{"formula": "H2 on pristine freestanding graphene", "case": "coverage 0.77 per nm², intact", "xc": "r2SCAN+rVV10", "net Bader charge of the adsorbate [e]": 0.00, "ΔΦ_ads [eV]": 0.00}
{"formula": "dissociation of adsorbed MoOCl4 into adsorbed MoOCl3 and Cl on O-precovered Mo(110) (10.7 O atoms per nm²)", "case": "1.12 nm² cell", "xc": "r2SCAN+rVV10//rev-vdW-DF2", "remark": "the same calculation in rev-vdW-DF2 missed its lab check on clean surfaces' barriers; the layer rearranges into a higher form than its reference, and a lower one may exist; a pose with a barely broken bond is lower; an adsorbed state may be short-lived; it may split as it lands; the layer has a lower arrangement that the search missed; the barrier may be far too high, as the path may not begin at the reactant's lowest pose; a lower path, on which other bonds change too, may exist", "activation energy (Ea) relative to the adsorbed reactant state [eV]": 0.75}
{"formula": "Al7BN8", "sg": "Cm, monoclinic", "case": "B-site Ge, an ordered alloy", "xc": "hybrid DFT (HSE06)", "remark": "this method missed its lab check", "maximum stable charge state, q_max [e]": 1, "lowest stable defect charge state [e]": -1}
{"formula": "freestanding (011)-oriented HfO2 thin film 8 cation layers thick, cut from the ferroelectric orthorhombic Pca2_1 phase", "case": "polar axis c, with 1 × (O replaced by 2 F) on each face per 37 Å² cell", "xc": "r2SCAN+rVV10", "remark": "not checked against measurements; includes the effect of the field from its faces' net charge; it may have no barrier to the lower form; only metastable", "excess normal force per unit width per face along the 5.22 Å cell edge (positive in tension) [N/m]": -0.48, "excess in-plane normal force per unit width per face perpendicular to the 5.22 Å cell edge (positive in tension) [N/m]": 0.94, "per-face excess shear stress magnitude along the 5.22 Å cell vector [N/m]": 1.91}
{"formula": "a-SiO2 (4.1 OH/nm²)", "case": "N atom (bonded to 3 C; one of 2 alike) of intact adsorbed 1,3-dimethylimidazol-2-ylidene, coverage 0.69 per nm²", "xc": "PBEsol ΔSCF on r2SCAN+rVV10 geometries", "remark": "not checked against measurements; one small patch, and a learned potential made the glass; the surface is metastable, as it has a lower form; at best metastable, as a reacted form is lower", "core-level N 1s binding-energy shift (relative to N bonded to 3 C in gaseous IMe) [eV]": 1.31}
{"formula": "HCl adsorbed on a bare ZrN(100) slab", "case": "coverage 0.73 per nm², reacted: split into Cl (on Zr) and H (on Zr), 1 Cl-H bond opened", "xc": "RPBE", "remark": "the program warned about an electronic state", "shortest adsorbate–surface Cl–Zr distance [Å]": 2.51}
{"formula": "wurtzite BeO", "sg": "P63mc", "case": "P on O's site, charge -1, no free-carrier scattering, 1e20 defects/cm³, 300 K, relaxation-time approximation", "xc": "HSE06 (partly with r2SCAN force constants) + T-matrix and Boltzmann transport", "remark": "the same calculation in r2SCAN missed its lab check on dopants that give free carriers; the defect's scattering is probably a little low; the change in the bonds probably reaches beyond the atoms calculated", "50% accumulation frequency of the lattice thermal conductivity [THz]": 7.6, "mean free path below which phonons carry 50% of the heat [nm]": 60}
{"formula": "CH3C(O)NCH2 adsorbed on Cu(111)", "xc": "rev-vdW-DF2", "change in zero-point energy upon adsorption [eV]": 0.03, "net Bader charge of the adsorbate [e]": -0.73, "work function change upon adsorption at one adsorbate per 0.9 nm² [eV]": -0.78, "highest harmonic wavenumber of the adsorbate [cm^-1]": 3069}
{"formula": "freestanding (010)-oriented nonpolar Pbcn ZrO2 thin film with a thickness of 5 cation layers", "case": "indexed on a 5.0 × 5.6 × 5.2 Å cell, bare", "xc": "r2SCAN+rVV10", "remark": "this method missed its lab check; the Pbcn crystal isn't quite a minimum; it may have no barrier to the lower form; only metastable", "Δd_1,2/d_bulk (cation layers counted from the higher-vacuum-level face) [%]": 0.9, "Δd_2,3/d_bulk (cation layers counted from the higher-vacuum-level face) [%]": 0.5, "Δd_3,4/d_bulk (cation layers counted from the higher-vacuum-level face) [%]": 0.5, "Δd_4,5/d_bulk (cation layers counted from the higher-vacuum-level face) [%]": 0.9}
{"formula": "clean silicon (100) surface with p(2×2) dimer buckling", "case": "band of the antisymmetric C-H stretch of CH2 bonded to C and N (the higher in wavenumber of 2 such; one mode per cell) at the reacting site after the step Hf(NEtMe)4 → Hf(NEtMe)3* + NEtMe*, 1.2 nm² cell", "xc": "rev-vdW-DF2", "remark": "not checked against measurements; the product may have lower forms", "absolute IR intensity A per cell (E-field perpendicular to the surface) [km/mol]": 0.0}
{"formula": "gas-phase reaction AlH2(OH) → AlH2 + OH", "xc": "PBE0-D3(BJ)", "remark": "not checked against measurements", "ΔH_diss(298 K) of the bond [kJ/mol]": 518.6, "entropy change of the reaction at 298 K and 1 bar [J/(mol K)]": 144}
{"formula": "otherwise H-covered Si0.75Ge0.25(001)-2×1, strained to the lattice of Si (−1.0%)", "case": "reaction Si2H6(g) → SiH3* + SiH3* (dissociative adsorption) at the two atoms of one dimer (bare Ge and bare Ge), 2.36 nm² cell", "xc": "transition-state theory on HSE06-D3(BJ)//r2SCAN+rVV10", "remark": "r2SCAN+rVV10 missed its lab check on barriers; one random arrangement of the alloy", "log10 of the number of barrier crossings per second per free site from the gas at 1 Torr, 400 °C": 3.2, "log10 of the number of barrier crossings per second per free site from the gas at 1 Torr, 600 °C": 2.9, "log10 of the number of barrier crossings per second per free site from the gas at 1 Torr, 800 °C": 2.7, "log10 of the number of barrier crossings per second per free site from the gas at 1 Torr, 1000 °C": 2.6, "log10 of the rate constant in s⁻¹ from the adsorbed state at 400 °C": 9.5, "log10 of the rate constant in s⁻¹ from the adsorbed state at 600 °C": 10.0}
{"formula": "CH3CHCH* dissociation to CH3CCH* + H* at the (211) surface of rhodium", "xc": "rev-vdW-DF2", "dTS(C-H), breaking bond [Å]": 1.47, "magnitude of the imaginary frequency at the transition state in the rigid-slab approximation [cm^-1]": 687, "net Bader charge on the adsorbate in the activated complex [e]": -0.26, "E_ZPE(TS) − E_ZPE(IS) [eV]": -0.17}
{"formula": "gas-phase reaction TaCl4(NEt2) → TaCl3(NEt2) + Cl", "xc": "a collision-limit estimate on ωB97M-V//PBE0-D3(BJ)", "remark": "not checked against measurements", "maximum possible log10 k∞ at 200 °C, k∞ in s⁻¹": -22.1, "maximum possible log10 k∞ at 300 °C, k∞ in s⁻¹": -15.2, "maximum possible log10 k∞ at 400 °C, k∞ in s⁻¹": -10.4}
{"formula": "B2 RuAl", "sg": "Pm-3m", "xc": "optB88-vdW//rev-vdW-DF2 in VASP", "formation enthalpy [eV per atom]": -0.65, "observed": "formation enthalpy = -124 kJ/mol, or -0.643 eV per atom (give or take 0.017, by direct synthesis calorimetry)"}
{"formula": "amorphous InGaZnO4", "case": "Zn atom (bonded to 4 O; 2.26 Å from the defect) at interstitial H (charge -1; as a hydroxyl; nearest metals Zn at 2.2 Å, Zn at 2.3 Å, Ga at 2.4 Å, In at 2.7 Å and In at 3.0 Å)", "xc": "LAK on r2SCAN geometries", "remark": "such values missed their lab check; a learned potential made the glass; it may ionize in a larger cell; metals trap two of the electrons, and in HSE06 such forms are almost never as stable as charge +1; includes a lasting rearrangement of the glass", "nuclear quadrupole coupling constant C_Q of ⁶⁷Zn [MHz]": 20.7}